We ran DFT-r2SCAN on hexagonal La3CuSnSe7 (lanthanum copper tin selenide) (space group P63) (+2.4% biaxial strain in the (0001) plane, other dimensions held) and found that its static dielectric constant ε0 is 19.4.

We ran DFT-PBEsol on orthorhombic Rb2PN5 (space group Fmmm) and found that its static dielectric constant ε0 is 7.4.

When Ga2Al3P4As (space group Imm2) is calculated with DFT-PBEsol, the static dielectric constant ε0 is 11.6.

When monoclinic Sc3In2GaN6 (scandium indium gallium nitride) (space group P2/m) is calculated with DFT-PBEsol (remark: doubtful), the static dielectric constant ε0 is 66.4.

When AgGeNS (space group C2/c) is calculated with DFT-PBEsol (remark: doubtful), the static dielectric constant ε0 is 10.0.

We ran DFT-r2SCAN on monoclinic Ac2Cs2SeS3 (space group Pm) (-0.8% uniaxial strain along [100]) and found that its static dielectric constant ε0 is 11.3.

When monoclinic CdKClBr2 (space group P21/m) is calculated with r²SCAN+D3(BJ)-ATM, the static dielectric constant ε0 is 8.1.

We ran DFT-r2SCAN on tetragonal Al2Se2Te (space group I41md) (-3% uniaxial strain along [100]) and found that its static dielectric constant ε0 is 7.6.

When Cs2SnF6 (space group P-3m1) is calculated with DFT-PBEsol, the static dielectric constant ε0 is 7.7.

When rhombohedral C3S (space group R3m) (+1% uniaxial strain along [0001], other dimensions held) is calculated with DFT-r2SCAN, the static dielectric constant ε0 is 9.9.

We ran r²SCAN+D3(BJ) on tetragonal In2B3N5 (space group I-4m2) (at 2 GPa) (remark: doubtful) and found that its static dielectric constant ε0 is 19.2.

We ran DFT-PBEsol on monoclinic AlGaB2N4 (space group Pm) and found that its static dielectric constant ε0 is 10.3.

We ran DFT-r2SCAN on tetragonal hafnium(IV) selenide (space group I-42d) and found that its static dielectric constant ε0 is 7.2. Experimentally, HfSe2 (P-3m1) has a static permittivity of 38.2 (in the basal plane, infrared reflectivity).

We ran DFT-PBEsol on Be2ZnSe3 (space group Cc) (+1.2% biaxial strain in the (001) plane) and found that its static dielectric constant ε0 is 8.8.

When orthorhombic Be2C3 (beryllium carbide) (space group Pnnm) is calculated with DFT-PBEsol, the static dielectric constant ε0 is 13.0.

We ran DFT-PBEsol on rhombohedral Ba2RbO6At (space group R-3) and found that its static dielectric constant ε0 is 12.8.

When BaGeAs2O8 (space group C2/m) (-2% biaxial strain in the (001) plane) is calculated with DFT-PBEsol, the static dielectric constant ε0 is 11.2.

We ran DFT-PBEsol on orthorhombic KHg2AlS4 (potassium mercury aluminum sulfide) (space group I222) (at 1 GPa) and found that its static dielectric constant ε0 is 10.9.

We ran DFT-PBEsol on cubic copper(I) tetracyanoborate (space group P-43m) (-2.4% biaxial strain in the (111) plane) and found that its static dielectric constant ε0 is 3.5.

When trigonal RbPbIrH6 (rubidium lead iridium hydride) (space group P3m1) (on the lattice of KPbIrH6) is calculated with DFT-PBEsol, the static dielectric constant ε0 is 22.3.

When monoclinic Na2TlInBr4 (sodium thallium indium bromide) (space group P2/m) is calculated with DFT-PBEsol, the static dielectric constant ε0 is 13.5.

We ran DFT-r2SCAN on rhombohedral KCu2BiCl6 (potassium copper bismuth chloride) (space group R-3) and found that its static dielectric constant ε0 is 9.0.

When rhombohedral Sc2In2AlN5 (scandium indium aluminum nitride) (space group R3m) is calculated with DFT-r2SCAN, the static dielectric constant ε0 is 36.8.

We ran r²SCAN+D3(BJ)-ATM on LN-type zinc tin trioxide and found that its static dielectric constant ε0 is 15.5.

When tetragonal barium zirconium oxide (space group I4/mcm) is calculated with AM05, the static dielectric constant ε0 is 61.1. Experiment gives BaZrO3 (cubic perovskite, Pm-3m) a static permittivity of 43.

We ran DFT-r2SCAN on double perovskite La2MgGeO6 (+1% uniaxial strain along [11-20]) (remark: doubtful: the cells may differ in a second way, such as a distortion that only some of them made, so their differences needn't come from the stated change) and found that its static dielectric constant ε0 is 24.5.

We ran DFT-r2SCAN on GaAsO4 (space group Cmmm) and found that its static dielectric constant ε0 is 14.9.

When rhombohedral thallium lead triiodide (space group R-3) is calculated with DFT-PBEsol, the static dielectric constant ε0 is 15.1. Experimentally, TlPbI3 (CaIrO3 type, Cmcm) has a static permittivity of 35 (single crystal).

When tetragonal K2SrSnS4 (potassium strontium tin sulfide) (space group I-42m) is calculated with r²SCAN+D3(BJ), the static dielectric constant ε0 is 8.9.

When monoclinic BiLi2SbTe4 (space group P2/m) is calculated with DFT-PBEsol (remark: doubtful), the static dielectric constant ε0 is 89.7.

We ran r²SCAN+D3(BJ) on MgAl2O4 spinel (space group Fd-3m) and found that its static dielectric constant ε0 is 7.8. When MgAl2O4 (Fd-3m) is measured, the static permittivity is 8.75 (microwave dielectric measurement).

When cubic BeMg3Te4 (beryllium magnesium telluride) (space group P-43m) is calculated with DFT-PBEsol, the static dielectric constant ε0 is 8.5.